First-principles data

ordered FrMnBr0.5Cl2.5 in Amm2, orthorhombic; SCAN+rVV10 (remark: not the ground state); magnetic moment per atom: 1.00 μB per atom
ordered BaMg0.5Cd1.5Sb2 in C222, orthorhombic; r2SCAN; highest Γ-point phonon frequency of the simulation cell: 226.7 cm-1; energy of mixing ΔE_mix (reference states: BaMg2Sb2 and BaCd2Sb2, both in space group I4/mmm): -4.698 meV/atom
NiCN2 in P-6m2, hexagonal, pressure: 16 GPa; PET-OMat-S (machine-learned potential); volume: 8.7 Å³/atom; vs experimental value: NiCN2 (P63/mmc) at ambient pressure: volume 9.98 Å³/atom (293 K, diffraction)
InSnSb in P63mc, -2.4% uniaxial strain along [0001]; r2SCAN+D3(BJ); elastic strain energy: 2.008 meV/atom; tension-positive uniaxial stress: -0.976 GPa
LiZnAs in P4/nmm, tetragonal; PET-MAD-S 1.6 (machine-learned potential); polycrystalline shear modulus in the Voigt-Reuss-Hill approximation: 24.79 GPa; Hill-averaged Young's modulus: 63.45 GPa; C11: 120.9 GPa; C12: 8.07 GPa; C13: 21.78 GPa; C33: 88.94 GPa
ordered Si0.5Ge0.5 in R-3m, rhombohedral; r2SCAN (remark: without LO-TO splitting); top zone-centre optical mode: 490 cm-1; vs experimental value: Si0.5Ge0.5 (diamond-type random alloy, Fd-3m): highest zone-centre phonon 490 cm⁻¹ (film, 300 K, Raman scattering)
Zr2B in R-3m, rhombohedral; HSE12s; calculated electronic band gap: 0.00 eV
FeNi4 in Immm, orthorhombic; PBEsol+DMFT; largest long-lived d-shell local moment in the paramagnetic state: 2.375 μB; maximum instantaneous local moment of a d shell: 2.670 μB
CuIrGeS4 in Imma, orthorhombic; PET-OMat-S (machine-learned potential); incompressibility: 92 GPa
ZrSi2 in Cmcm; MACE-MPA-0 (machine-learned potential) (remark: without LO-TO splitting); top zone-centre optical mode: 411 cm-1
Sr6AlFeO2 in Fm-3m, cubic, uniaxially strained by -1.5% along [111]; PBEsol; lowest Γ-point phonon frequency excluding acoustic modes (imaginary reported as negative): -37.29 cm-1
Co2AsPO8 in P-1, triclinic; HSE06+D3(BJ) (remark: doubtful); hole effective mass (harmonic mean over directions): 2.519 mₑ
ordered Sn0.5Si2.5P4 in Pm, monoclinic; r2SCAN (remark: doubtful: the cells may differ in a second way, such as a distortion that only some of them made, so their differences needn't come from the stated change); formation energy: -0.08 eV atom⁻¹
BaSrPtI in P21/m, monoclinic; PBEsol; crystallographic density D_x: 6.762 g/cm3; ⟨d_NN⟩: 3.167 Å; cell length a: 6.379 Å; lattice constant b: 4.551 Å; lattice parameter c: 9.386 Å; lattice parameter β (conventional cell): 99.67 deg
TaPt2S5Te in Cm, monoclinic; BEEF-vdW; average DOS within approximately ±0.4 eV of the Fermi level: 0.310 states/eV per atom
CaLaAsTe in R3m, rhombohedral; PET-OMAD-S (machine-learned potential); polycrystalline shear modulus in the Voigt-Reuss-Hill approximation: 23.41 GPa; Hill-averaged Young's modulus: 59.36 GPa; C11: 72.54 GPa; C12: 22.75 GPa; C13: 32.72 GPa; C33: 62.48 GPa